Calculated properties

According to PBEsol+D3, antimony tritelluride (I4$_1$md, #109) has a computed band gap of 0.00 eV. Measurements on Sb2Te3 (rhombohedral, R-3m) find a band gap of 0.3 eV.
At the PBEsol level, a sheet of MgCl2 (+1% biaxial strain in its plane) shows a hole mass (harmonic mean over directions) of 0.980 m_e, an energy relative to the unstrained cell of 1.103 meV/atom and a mean in-plane stress, positive in tension of 0.479 N/m.
At the r2SCAN level, AgCl$_6$Cs$_2$Sc (Fm-3m, #225) (remark: doubtful) shows an electron effective mass of 6.64 m_e.
According to PBEsol, AlCaGaPt$_2$ (P4/nmm, #129) (on the lattice of CaPt2AlSi) has a density of states within about 0.2 eV of the Fermi level of 0.460 states/eV per atom, a shear modulus (Hill average) of 31.70 GPa, a Young's modulus (Hill average) of 88.31 GPa, an elastic constant C11 of 157.5 GPa, an elastic constant C12 of 107.7 GPa and an elastic constant C13 of 137.7 GPa.
According to r2SCAN, NiCu2Al4 (Cmmm) (on the lattice of IrCu2Al4) has an elastic Debye temperature of 524.0 K.
According to PBEsol, Pb$_2$Pd$_2$Y (I4/mmm, #139) has a density of states within about 0.2 eV of the Fermi level of 0.549 states/eV per atom.
At the revTPSS level, K2LaYO4 (P2/m) (remark: doubtful) shows an electron effective mass of 0.77 m_e.
According to HSE06, Pb2MgSn3S6 (C2/m) has a computed band gap of 0.77 eV.
At the r2SCAN level, CPSc$_3$ (Cmcm, #63) shows an elastic Debye temperature of 593.7 K.
According to HSE06, Np (Im-3m) has a volume of 16.5 Å³/atom. In experiments on Np (Pnma), the volume is 19.22 Å³/atom (diffraction).
At the MS1 level, CaN$_2$Ti (I-42d, #122) shows a formation energy of -1.38 eV/atom.
At the PET-OMAD-S (machine-learned potential) level, Ga$_2$In$_2$PSb$_3$ (P3m1, #156) shows a formation energy of -0.05 eV/atom.
At the r2SCAN+SOC level, Cu$_8$Ru (I4/mmm, #139) shows a density of states within about 0.2 eV of the Fermi level of 0.642 states/eV per atom.
According to r2SCAN, BaAg2VTeS2Se (P1) (on the lattice of BaAg2HfTeS2Se) has a magnetic moment of 0.12 μB/atom.
At the r2SCAN+rVV10 level, CrTe$_6$V$_2$ (C2/m, #12) shows a lattice constant a of 14.36 Å, a lattice constant b of 3.717 Å, a lattice constant c of 9.144 Å, a density of 6.491 g/cm³, a mean distance to the nearest neighbour of 2.684 Å and a β of the conventional cell of 105.5 °.
According to r2SCAN+SOC, BaHgZn$_2$ (R3m, #160) (on the lattice of BaMgZn2) has a density of states within about 0.2 eV of the Fermi level of 0.697 states/eV per atom and a mean Fermi velocity of 4.523 10⁵ m/s.